Calculated properties

DFT-PBEsol predicts that GaAlN2 (space group Cm) has a volume of 10.9 Å³ per atom.
PBE+D3(BJ) gives Sn3GeS8 (space group P2/m) a hole mass (harmonic mean over directions) of 0.861 m_e.
PET-OMat-S (machine-learned potential) gives Mo (space group Im-3m) a bulk modulus of 246 GPa. Experimentally, it has a bulk modulus of 261.2 GPa.
DFT-PBE gives Ag2GaAlS4 (space group Ama2) a volume of 22.2 Å³ per atom.
DFT-r2SCAN gives SrBi2Ta2O9 (space group I4/mmm) a lattice constant a of 3.911 Å, a lattice constant c of 24.70 Å, a density of 8.891 g/cm³, a mean distance to the nearest neighbour of 2.107 Å, a shortest distance from Bi to its first shell of neighbours of 2.307 Å and a longest distance from Bi to its first shell of neighbours of 2.307 Å. Experiment gives it a = 3.927, c = 25.142 Å (diffraction). Experiment gives SrBi2Ta2O9 (Cmc21) a density of 8.801 g/cm³ (from XRD lattice parameters).
DFT (LDA) gives BaSrTi2O6 (space group P4/mmm) (+1.5% biaxial strain in the (001) plane) (remark: doubtful) a hole mass (harmonic mean over directions) of 1.137 m_e.
DFT-HSE06 predicts that HfGeO4 (space group Pmmn) has a calculated smallest direct gap of 3.215 eV.
PBE+D3(BJ) gives Au₂H₂PCl (space group Pm) a volume of 18.3 Å³ per atom.
DFT-PBEsol predicts that SrPtSb (space group P-6m2) has a formation energy of -0.93 eV per atom.
DFT (LDA) gives GaBSb2 (space group R3m) a density of states within about 0.2 eV of the Fermi level of 0.049 states/eV per atom.
PET-OMat-S (machine-learned potential) predicts that MnCoNi₆ (space group P4/mmm) (under biaxial strain of +0.8% in the (001) plane) has a volume of 11.1 Å³ per atom.
DFT-r2SCAN gives PbSn₃S₄ (space group R3̄m) (pressurized to 3 GPa) a volume of 23.8 Å³ per atom.